Calculated properties

B2 RuAl (Pm-3m), +2% uniaxial strain along [111] / GGA-PBE / cell parameter a 3.013 Å / ρ 7.774 g cm⁻³ / mean nearest-neighbor separation 2.595 Å / distance from ruthenium to the closest atom in its first coordination shell 2.595 Å / largest Ru–ligand distance in the first coordination shell 2.653 Å / mean ε_trans -0.486 %; vs experiment: unstrained RuAl (Pm-3m): a = 2.992 Å (quoted from Fleischer et al.); unstrained RuAl (B2, Pm-3m): density 7.95 g/cm³
calcite-type GaBO₃ / r²SCAN / cell parameter a 4.572 Å / c 14.20 Å / ρ 4.982 g cm⁻³ / mean nearest-neighbor separation 1.500 Å / distance from gallium to the closest atom in its first coordination shell 1.992 Å / largest Ga–ligand distance in the first coordination shell 1.992 Å; vs experiment: a = 4.571, c = 14.192 Å (single crystal, 293 K, single-crystal X-ray diffraction)
Rb2Fe3HfF12 (C2/m) / PBE+U / cell parameter a 12.98 Å / unit cell dimension b 7.519 Å / c 7.887 Å / angle between the a and c axes of the conventional cell 123.3 degrees
Pt₃Zn₃Sn₂ (Pmm2), +2% uniaxial strain along [100] / r²SCAN / cell parameter a 4.904 Å / unit cell dimension b 5.892 Å / c 4.636 Å / ρ 12.63 g cm⁻³ / mean nearest-neighbor separation 2.646 Å / distance from tin to the closest atom in its first coordination shell 2.721 Å
WVS4 (P-6m2) / PBE+D3(BJ) / cell parameter a 3.147 Å / c 11.86 Å / ρ 5.930 g cm⁻³ / mean nearest-neighbor separation 2.374 Å
HfSnS₄ (Cmmm), at 0.5 GPa / GGA-PBE / cell parameter a 8.538 Å / unit cell dimension b 8.684 Å / c 3.758 Å / ρ 5.071 g cm⁻³ / mean nearest-neighbor separation 2.519 Å / distance from tin to the closest atom in its first coordination shell 2.529 Å
TbMn₂OsSi₄ (Cmcm) / GGA-PBE / cell parameter a 3.813 Å / unit cell dimension b 11.54 Å / c 10.47 Å
Hg₄S₂SeTe (P1), Cm order with 46% unlike pairs / GGA-PBEsol / cell parameter a 4.314 Å / unit cell dimension b 7.478 Å / c 7.502 Å / ρ 7.802 g cm⁻³ / mean nearest-neighbor separation 2.593 Å
orthorhombic InS (Pnnm) / GGA-PBEsol / cell parameter a 4.365 Å / unit cell dimension b 10.70 Å / c 3.950 Å / ρ 5.289 g cm⁻³ / mean nearest-neighbor separation 2.517 Å; vs experiment: a = 4.451, b = 10.65, c = 3.946 Å (orthorhombic, single crystal, 275 K, single-crystal X-ray diffraction, on the paper's own axes), density 5.2 g/cm³ (orthorhombic, 298 K)
KLaSn2O6 (P4/mmm), +2% uniaxial strain along [001] / GGA-PBEsol / cell parameter a 4.030 Å / c 8.349 Å / ρ 6.262 g cm⁻³ / mean nearest-neighbor separation 2.198 Å / distance from tin to the closest atom in its first coordination shell 2.043 Å / largest Sn–ligand distance in the first coordination shell 2.125 Å
CdSnO₂ (P4mm), at 2 GPa / r2SCAN+D3(BJ) / cell parameter a 3.861 Å / c 4.258 Å / ρ 6.882 g cm⁻³ / mean nearest-neighbor separation 2.175 Å / distance from tin to the closest atom in its first coordination shell 2.155 Å / largest Sn–ligand distance in the first coordination shell 2.155 Å
ordered In₀.₂₅Ga₀.₇₅S (P3m1) / PBE+D3(BJ) / cell parameter a 3.652 Å / c 15.62 Å / ρ 4.163 g cm⁻³ / mean nearest-neighbor separation 2.391 Å
AlB2-type LuB₂, -1% biaxial strain in the (0001) plane / r²SCAN / cell parameter a 3.204 Å / c 3.714 Å / ρ 9.886 g cm⁻³ / mean nearest-neighbor separation 2.107 Å / distance from boron to the closest atom in its first coordination shell 1.850 Å / largest B–ligand distance in the first coordination shell 1.850 Å; vs experiment: unstrained LuB2 (AlB2 type, P6/mmm): a = 3.244 Å, density 9.76 g/cm³ (calculated from lattice constants)
TaMnFe (Amm2), -1% uniaxial strain along [100] / GGA-PBEsol / cell parameter a 7.751 Å / unit cell dimension b 4.724 Å / c 8.142 Å / ρ 13.00 g cm⁻³ / mean nearest-neighbor separation 2.451 Å / distance from manganese to the closest atom in its first coordination shell 2.274 Å
ScHf3 (P63/mmc), +0.8% uniaxial strain along [0001] / GGA-PBE / cell parameter a 6.425 Å / c 5.086 Å / ρ 10.60 g cm⁻³ / mean nearest-neighbor separation 3.147 Å / distance from scandium to the closest atom in its first coordination shell 3.150 Å / largest Sc–ligand distance in the first coordination shell 3.213 Å
Co3NiC2 (Pm), +2.4% biaxial strain in the (001) plane / GGA-PBEsol / cell parameter a 4.395 Å / unit cell dimension b 2.910 Å / c 4.248 Å / ρ 7.933 g cm⁻³ / mean nearest-neighbor separation 1.875 Å / distance from nickel to the closest atom in its first coordination shell 1.915 Å
KThCuS₃ (Cmcm) / r²SCAN / cell parameter a 4.084 Å / unit cell dimension b 13.93 Å / c 10.60 Å / ρ 4.749 g cm⁻³ / mean nearest-neighbor separation 2.565 Å; vs experiment: a = 4.076, b = 13.864, c = 10.541 Å (on the paper's own axes)
zinc-blende GaSb, -1.5% uniaxial strain along [111] / DFT-LDA / cell parameter a 6.028 Å / ρ 5.809 g cm⁻³ / mean nearest-neighbor separation 2.598 Å / distance from antimony to the closest atom in its first coordination shell 2.598 Å / largest Sb–ligand distance in the first coordination shell 2.614 Å / mean ε_trans 0.337 %; vs experiment: unstrained GaSb (cubic, F-43m): a = 6.09 Å (single crystal); unstrained GaSb (zincblende, F-43m): density 5.613 g/cm³
SiGe5N8 (Pm), +1.5% uniaxial strain along [001] / r²SCAN / cell parameter a 7.958 Å / unit cell dimension b 3.047 Å / c 8.100 Å / ρ 4.937 g cm⁻³ / mean nearest-neighbor separation 1.808 Å / distance from nitrogen to the closest atom in its first coordination shell 1.740 Å
KTl2NiF6 (C2/m) / PBE+U / cell parameter a 10.54 Å / unit cell dimension b 6.090 Å / c 6.718 Å / angle between the a and c axes of the conventional cell 121.5 degrees
rhombohedral Sb, +2% biaxial strain in the (0001) plane / GGA-PBEsol / cell parameter a 4.411 Å / c 10.81 Å / ρ 6.661 g cm⁻³ / mean nearest-neighbor separation 2.957 Å / distance from antimony to the closest atom in its first coordination shell 2.957 Å / largest Sb–ligand distance in the first coordination shell 3.301 Å; vs experiment: unstrained Sb (metallic, hexagonal, R-3m): density 6.684 g/cm³; unstrained Sb (rhombohedral, R-3m): a = 4.308, c = 11.274 Å (298 K)
Ni₂AsI (R3m), at 2 GPa / GGA-PBE / cell parameter a 3.876 Å / c 19.29 Å / ρ 6.336 g cm⁻³ / mean nearest-neighbor separation 2.318 Å / mean distance between the Ni site and its first-shell neighbors 2.302 Å
Cu₂Cr₃SbO₈ (R3̄m) / PBE+U / cell parameter a 6.077 Å / c 15.15 Å
MgSiSb2 (Pna21) / GGA-PBEsol / cell parameter a 7.470 Å / unit cell dimension b 8.958 Å / c 7.192 Å / ρ 4.084 g cm⁻³ / mean nearest-neighbor separation 2.629 Å
PdNiGe₂ (Pmn2₁), +1.2% biaxial strain in the (001) plane / GGA-PBE / cell parameter a 3.596 Å / unit cell dimension b 5.697 Å / c 6.015 Å / ρ 8.365 g cm⁻³ / mean nearest-neighbor separation 2.445 Å / distance from palladium to the closest atom in its first coordination shell 2.438 Å
BiSb₇ (R3m) / GGA-PBE / cell parameter a 8.802 Å / c 11.70 Å / ρ 6.735 g cm⁻³ / mean nearest-neighbor separation 2.959 Å
TiIrO₄ (Cmmm) / GGA-PBE / cell parameter a 6.473 Å / unit cell dimension b 6.519 Å / c 3.086 Å / ρ 7.755 g cm⁻³ / mean nearest-neighbor separation 1.988 Å / distance from oxygen to the closest atom in its first coordination shell 1.986 Å
KCoF₃ (P4/mmm), at 1.5 GPa / r²SCAN / cell parameter a 3.998 Å / c 4.038 Å / ρ 3.989 g cm⁻³ / mean nearest-neighbor separation 2.169 Å; vs experiment: KCoF3 (cubic perovskite, Pm-3m) at ambient pressure: density 3.821 g/cm³ (298 K, X-ray density)
β-InGaO₃, at 2.5 GPa / GGA-PBE / cell parameter a 13.08 Å / unit cell dimension b 3.255 Å / c 6.062 Å / ρ 6.112 g cm⁻³ / mean nearest-neighbor separation 1.917 Å / distance from oxygen to the closest atom in its first coordination shell 1.842 Å
HfTiSn₂S₈ (C2/m) / r²SCAN / cell parameter a 12.48 Å / unit cell dimension b 7.338 Å / c 7.140 Å / ρ 4.388 g cm⁻³ / mean nearest-neighbor separation 2.498 Å / angle between the a and c axes of the conventional cell 123.5 degrees
HfPtSe₂Te₂ (P2/m) / rev-vdW-DF2 / cell parameter a 6.196 Å / unit cell dimension b 3.838 Å / c 6.352 Å / ρ 8.653 g cm⁻³ / mean nearest-neighbor separation 2.657 Å / angle between the a and c axes of the conventional cell 91.52 degrees
Cs2BrI (P4/mmm) / GGA-PBE / cell parameter a 4.531 Å / c 9.080 Å / ρ 4.210 g cm⁻³ / mean nearest-neighbor separation 3.896 Å